Within PW91, ε-In2S3(0001) surface (8.7-Å-thick slab) is found to have a valence band maximum below the vacuum level of 6.85 eV.
Within DFT (PBEsol), monoclinic AlNbO4(100) surface (No. 12) (11.6-Å-thick slab) is found to have a valence band maximum below the vacuum level of 7.73 eV.
ordered AlP0.5As0.5(11-20) surface (No. 160) (17.9-Å-thick slab) was studied in MS2, where its valence band maximum below the vacuum level equals 5.74 eV.
Within rev-vdW-DF2, AsMgNa(001) surface (No. 129) (14.2-Å-thick slab) is found to have a valence band maximum below the vacuum level of 3.23 eV.
The (010) surface of Mg5ZnO6 (Cmmm) (19.0 Å film) was studied in DFT (PBEsol), where its valence band maximum below the vacuum level equals 4.27 eV.
Within DFT (PBEsol), the (100) surface of emplectite (BiCuS2) (9.2-Å-thick slab) is found to have a valence band maximum below the vacuum level of 4.37 eV.
Within DFT (PBE), a (10-11) surface slab of NaNbO3 (thickness ~9 Å, S replacing the outermost O atoms) is found to have a valence band maximum below the vacuum level of 6.37 eV.
Within DFT (PBE), the (010) surface of YSc2In2N5 (Immm) (4.7 Å film) is found to have a valence band maximum below the vacuum level of 3.99 eV.
Within TPSS, ordered Ga0.5Al0.5P(11-20) surface (No. 156) (5.8-Å-thick slab) is found to have a valence band maximum below the vacuum level of 5.75 eV.
Within r2SCAN+rVV10, a neutral Sb-on-Bi antisite (next to 1 Se and 5 Te) in a sheet of Bi3SbSeSTe4 (20-atom cell) (remark: doubtful) is found to have a valence band maximum below the vacuum level of 5.34 eV.
A sheet of SnGeSe2 was studied in DFT (PBEsol) (remark: doubtful), where its valence band maximum below the vacuum level equals 4.55 eV.
OSTh(100) surface (No. 129) (5.9-Å-thick slab) was studied in DFT (PBEsol), where its valence band maximum below the vacuum level equals 5.35 eV.
Ge3Si2Sn(010) surface (No. 8) (6.1 Å slab, dangling bonds saturated with H) was studied in DFT (PBE), where its valence band maximum below the vacuum level equals 4.41 eV.
A sheet of Si2CO2 (I-4m2) (1 layer) was studied in HSE06@PBE, where its valence band maximum below the vacuum level equals 7.92 eV.
The (110) surface of diamond-cubic Ge (Fd-3m) (6.1 Å film, hydrogen-capped) was studied in DFT (PBE), where its valence band maximum below the vacuum level equals 4.64 eV.
Within DFT-LDA, chalcopyrite-type GeP2Zn(110) surface (3.8-Å-thick slab) is found to have a valence band maximum below the vacuum level of 5.75 eV.
When the (111) surface of Cu2O (Pn-3m) is measured, the ionisation energy is 5.78 eV ((111) face, 90 K, 6 eV laser photoemission). cuprite Cu2O(111) surface (12.2-Å-thick slab) was studied in DFT (PBEsol), where its valence band maximum below the vacuum level equals 4.78 eV.
Within optB88-vdW, a 2D sheet of SSeW (No. 164) (1L nanosheet) (remark: doubtful) is found to have a valence band maximum below the vacuum level of 5.40 eV.
Within HSE06+D3(BJ), As2In3P(11-20) surface (No. 156) (8.6-Å-thick slab) is found to have a valence band maximum below the vacuum level of 5.42 eV.
Measurements on MgO (Fm-3m) find an ionisation energy of 6.7 eV (MIES). MgO(001) surface (6.3-Å-thick slab) was studied in DFT (PBEsol), where its valence band maximum below the vacuum level equals 5.28 eV.
Within HSE06@PBE, Si5Sn(11-20) surface (No. 156) (6.0 Å slab, dangling bonds saturated with H) is found to have a valence band maximum below the vacuum level of 5.24 eV.
Within DFT (PBE), a 2D sheet of skippenite (Bi2Se2Te) (1L nanosheet) is found to have a valence band maximum below the vacuum level of 5.68 eV.
ordered In0.5Ga0.5Sb(11-20) surface (No. 156) (6.8-Å-thick slab) was studied in DFT (PBE), where its valence band maximum below the vacuum level equals 4.89 eV.
Within PBEsol+D3(BJ), the (110) surface of tetragonal GeS2 (I-42d) (13.8 Å film) is found to have a valence band maximum below the vacuum level of 6.64 eV.